tetragonal Al4InNSb4 (space group I-4) (1 GPa) was studied in DFT-HSE06, where its lattice parameter a equals 9.133 Å, its cell length c equals 5.808 Å, its crystallographic density Dx equals 4.962 g/cc, its average nearest-neighbor distance equals 2.312 Å and its avg. NN distance at the N site (4 neighbors) equals 1.943 Å.
In the lab, unstrained Pt0.5Ni0.5 (alloy, disordered fcc, Fm-3m) shows a band gap of 0 eV (a metal, no gap). Within DFT (LDA), orthorhombic NiPt (space group Pmmn) (uniaxial [001] strain of +2%) is found to have a calculated VBM–CBM gap of 0.0 eV.
trigonal CoGe4 (space group P3_121) was studied in SevenNet-0 (machine-learned potential), where its heat of formation equals -0.1 eV/atom.
Within PET-MAD-S 1.6+D3(BJ) (machine-learned potential), trigonal TiHf4S5Se5 (space group P3m1) is found to have an average volume per atom of 23 A^3/atom.
Within DFT-PBEsol, SrMg2NiF8 (space group P2/m) is found to have a lowest zone-center optical phonon frequency (negative if imaginary) of 37.41 1/cm.
tetragonal Cu2MoZr5 (space group I4/mmm) was studied in DFT-r2SCAN, where its DOS within ~0.2 eV of EF equals 1.121 states/eV per atom.
Within LAK, monoclinic Si2Te5 (space group C2/m) is found to have a calculated VBM–CBM gap of 0.0 eV.
Within MACE-MPA-0 (machine-learned potential), tetragonal GaHfMg2 (space group P4/mmm) is found to have an average volume per atom of 20 A^3/atom.
When BiNbO4 (P-1) is measured, the volume is 13.55 Å³/atom (diffraction). BiNbO4 (space group Cmc21) was studied in DFT-r2SCAN, where its average volume per atom equals 14 A^3/atom.
Within TASK, tetragonal In2CS (space group I-42d) is found to have a directionally averaged hole effective mass (harmonic mean) of 0.288 m_0 and a median optical excitation energy of 6.064 eV.
tetragonal SnZnRb2Te4 (space group I-42m) was studied in AK13, where its me* equals 0.44 m_0.
Within TASK, tetragonal In3CuP2Te2 (space group P-4m2) is found to have a calculated Eg (direct) of 0.770 eV.
monoclinic AgCeCa2S4 (space group P2/m) was studied in DFT-PBEsol, where its magnetization M equals 0.1 μB/atom.
Within HSE06+D3(BJ), rhombohedral WHfS3Se (space group R3m) is found to have a heat of formation of -1.2 eV/atom.
rhombohedral Cd4STe3 (space group R3m) was studied in MACE-MPA-0 (machine-learned potential), where its elastic stiffness coefficient c44 equals 10.05 GPa, its polycrystalline Poisson's ratio ν (Hill average) equals 0.345, its longitudinal sound velocity vl (polycrystalline) equals 3.150 km s⁻¹, its transverse wave speed cT in a polycrystalline solid equals 1.531 km s⁻¹ and its Debye characteristic temperature from elastic data equals 158.0 K.
Within DFT-r2SCAN, tetragonal Pd7V (space group I4/mmm) (+2% biaxial strain parallel to (110)) (remark: doubtful: the average over energy may be far from the value at the Fermi level itself, and can even change the other way) is found to have a DOS within ~0.2 eV of EF of 0.940 states/eV per atom.
Ag2NiPbO4 (space group P2/m) was studied in DFT-HSE06 (remark: not the ground state), where its maximum site-projected spin moment equals 1.742 μ_B.
Within DFT-HSE06, AgCuGa2Te3Se (space group P1) (P1 order with 67% unlike pairs) is found to have a calculated VBM–CBM gap of 1.2 eV.
When TiCaO3 (Pnma) is measured, the volume is 11.18 Å³/atom (diffraction). Within DFT-PBEsol, cubic TiCaO3 (space group Pm-3m) is found to have an average volume per atom of 11 A^3/atom.
Within DFT-r2SCAN, orthorhombic NiCo6Ti5 (space group Immm) (1.5 GPa) is found to have a lattice parameter a of 3.982 Å, a lattice parameter b of 6.201 Å, a cell length c of 11.87 Å, a crystallographic density Dx of 7.383 g/cc, an average nearest-neighbor distance of 2.447 Å and a shortest Ni–X distance (X in the first shell) of 2.593 Å.
triple perovskite Nb2NiBa3O9 was studied in DFT-PBEsol, where its heat of formation equals -2.8 eV/atom.
monoclinic AlIn3N3Sb (space group Pm) was studied in DFT-r2SCAN, where its heat of formation equals -0.2 eV/atom.
Pd6Ni2AgSn3 (space group C2/m) was studied in SG4, where its average volume per atom equals 15 A^3/atom.
Pb3SrTa2S9 (space group P-3m1) was studied in MACE-MPA-0 (machine-learned potential), where its lowest zone-center optical phonon frequency (negative if imaginary) equals -121.7 1/cm.
Experimentally, Ru (P63/mmc) has a volume of 13.57 Å³/atom (diffraction). cubic Ru (space group Pm-3n) was studied in DFT-HSE06, where its average volume per atom equals 14 A^3/atom.
Within DFT-r2SCAN, rhombohedral OsCsF6 (space group R-3m) (uniaxial [1-100] strain of -0.5%) (remark: doubtful) is found to have a me* of 5.38 m_0.
In experiments on unstrained WO3 (P21/c), the band gap is 2.7 eV (indirect). Within evGW@r²SCAN, monoclinic WO3 (space group P21/c) (+4.5% shear strain between [010] and [001]) is found to have a calculated VBM–CBM gap of 3.0 eV.
monoclinic Mo5Al2 (space group C2/m) was studied in RPA@r²SCAN, where its heat of formation equals -0.1 eV/atom.
Cs2ThBr6 (space group Fm-3m) (on the lattice of Cs2ThI6) was studied in DD-RSH-CAM, where its calculated VBM–CBM gap equals 7.5 eV.
tetragonal Ga4Cd3NiCa2 (space group P-4m2) was studied in MACE-MPA-0 (machine-learned potential), where its average volume per atom equals 22 A^3/atom.
Within HSEsol, trigonal K5NaP2 (space group P3m1) is found to have a calculated VBM–CBM gap of 0.8 eV.
Li2Ti7Nb6O30 (space group P3) was studied in DFT-HSE06, where its lattice parameter a equals 5.123 Å, its cell length c equals 23.28 Å, its crystallographic density Dx equals 4.351 g/cc, its average nearest-neighbor distance equals 1.869 Å, its shortest Li–X distance (X in the first shell) equals 1.927 Å and its distance from Li to its farthest first-shell neighbor equals 2.042 Å.